With r2SCAN meta-GGA, we obtain for CsAgMgTe2 [I-4m2] (+1.5% uniaxial strain along [100]) an average volume per atom of 34.2 Å^3/atom.
Calculations on O6 Pb1 Ru2 [P-31m] with DFT (PBEsol) yield an average volume per atom of 13.2 Å^3/atom.
With HSE06 hybrid DFT, we obtain for Ba1 Bi1 O6 Pt1 [P312] (-1% strain applied along the [11-20] axis) (remark: doubtful: the cells may differ in a second way, such as a distortion that only some of them made, so their differences needn't come from the stated change) an average volume per atom of 16.3 Å^3/atom.
With mBEEF, we obtain for Ge1 Sn1 [P63mc] (+0.5% strain applied along the [0001] axis) an average volume per atom of 29.1 Å^3/atom.
With MS-PBEl, we obtain for antiperovskite Ca3AuN (-2.4% strain applied along the [001] axis) an average volume per atom of 22.8 Å^3/atom. As measured, unstrained Ca3AuN (Pm-3m) has a volume of 22.42 Å³/atom (diffraction).
Calculations on Mg2 S3 Se1 Zn2 [R3m] with DFT (PBEsol) yield an average volume per atom of 21.6 Å^3/atom.
With HSE06 hybrid DFT, we obtain for C4 Hf3 Ti1 [Cmmm] an average volume per atom of 11.9 Å^3/atom.
Calculations on Ag1 Sn3 Sr1 [I4mm] with vdW-DF yield an average volume per atom of 31.0 Å^3/atom.
With PET-OMat-S (machine-learned potential), we obtain for Zn4SSe3 [P3m1] an average volume per atom of 22.8 Å^3/atom.
Calculations on Ga2BSb3 [P3m1] with PET-OMAD-S (machine-learned potential) yield an average volume per atom of 24.7 Å^3/atom.
With r2SCAN meta-GGA, we obtain for Cs6Te2SeS [P3] an average volume per atom of 47.8 Å^3/atom.
Calculations on Br2 Cl1 I1 Li4 [I-4] with r2SCAN meta-GGA yield an average volume per atom of 25.6 Å^3/atom.